We ran MS-PBEl on monoclinic Cr1 Pd2 Zn6 (C2/m, No. 12) (using the CrPd<sub>2</sub>Au<sub>6</sub> cell parameters) and found that its magnetization M is 0.47 μB/atom.
When unstrained Ag3 As1 Se3 (R3c) is measured, the volume is 23.06 Å³/atom (diffraction). We ran r2SCAN on rhombohedral Ag3 As1 Se3 (R3c, No. 161) (+0.75% (0001) biaxial strain) and found that its mean atomic volume is 24.0 Å³/atom.
When rhombohedral Ga1 Rh1 V3 W3 (R3, No. 146) is calculated with PBEsol, the mean atomic volume is 14.3 Å³/atom.
Experiment gives Cu2ZnSnS4 (I-4) a volume of 20.02 Å³/atom (293 K, diffraction). We ran PBEsol on orthorhombic CZTS (Ama2, No. 40) and found that its mean atomic volume is 19.5 Å³/atom.
When monoclinic Ba3 Bi4 Sc2 (C2/m, No. 12) (+0.75% (100) biaxial strain) is calculated with r2SCAN, the calculated band-gap energy is 0.59 eV.
When wurtzite InN (P63mc) (+4.5% shear strain between [11-20] and [1-100]) is calculated with PBE0, the strain-induced change in total energy is 6.110 meV/atom and the τ is 2.864 GPa.
We ran rSCAN on orthorhombic Br3 Cl4 Cs4 I1 Pb2 (Amm2, No. 38) and found that its CBM effective mass is 0.34 m₀.
When trigonal Ga3 S1 Se2 (P3m1, No. 156) is calculated with rev-vdW-DF2 (remark: without LO-TO splitting), the highest Γ-point phonon frequency is 330 cm⁻¹.